Calculated properties

r2SCAN gives TiP-type HfAs a lattice constant a of 3.787 Å, a lattice constant c of 12.68 Å, a density of 10.69 g/cm³ and a mean distance to the nearest neighbour of 2.672 Å. Experiment gives it a = 3.765, c = 12.672 Å (powder X-ray diffraction).

r2SCAN+D3(BJ) predicts that C12H16Cl4N2O6Pt (space group P-1) (at 8 GPa) has a lattice constant a of 6.559 Å, a lattice constant b of 7.619 Å, a lattice constant c of 8.054 Å, a density of 2.936 g/cm³, a mean distance to the nearest neighbour of 1.215 Å and a shortest distance from C to its first shell of neighbours of 1.074 Å. When C12H16Cl4N2O6Pt (P-1) is measured, a = 6.955, b = 8.519, c = 8.979 Å (173 K, X-ray diffraction, on the paper's own axes).

r2SCAN predicts that trigonal Zn4S2SeTe (space group P3m1) (+1% uniaxial strain parallel to [0001]) has a lattice constant a of 3.976 Å, a lattice constant c of 26.45 Å, a density of 4.882 g/cm³, a mean distance to the nearest neighbour of 2.401 Å, a shortest distance from S to its first shell of neighbours of 2.329 Å and a longest distance from S to its first shell of neighbours of 2.405 Å.

HSE06+D3 gives monoclinic C6H6N2O5 (space group P21/c) (under 2 GPa pressure) a lattice constant a of 6.272 Å, a lattice constant b of 7.963 Å, a lattice constant c of 14.91 Å, a density of 1.798 g/cm³, a mean distance to the nearest neighbour of 1.133 Å and a shortest distance from N to its first shell of neighbours of 1.043 Å.